crystal, symmetry, case, expt., theory, V/N [Å^3/atom]
rhombohedral silver fulminate (AgNCO), -, at 8 GPa, AgNCO (R-3) at ambient pressure: volume = 16.27 Å³/atom (diffraction), PET-OMat-S+D3(BJ) (machine-learned potential), 13
A15 Cr₃Ge, -, -3% biaxial strain in the (001) plane, -, LDA, 11
Cs₃O₄F, "I4/mmm, No. 139", -, -, GGA-PBEsol, 23
ferroelectric LiNbO3, R3c, +2.4% uniaxial strain along [0001], "unstrained LiNbO3 (R3c): volume = 10.63 Å³/atom (293 K, diffraction)", GGA-PBEsol, 11
TaC₂, "P6/mmm, No. 191", -, -, HSEsol, 9
Cs2NaZnF6, Fm-3m, -, -, r2SCAN+D3(BJ), 16
Mg₂Si₂PSbAs₂, "C2, No. 5", -, -, vdW-DF3-opt1, 24
CdB2GeO6, R-3, -, -, PET-OMat-S (machine-learned potential), 10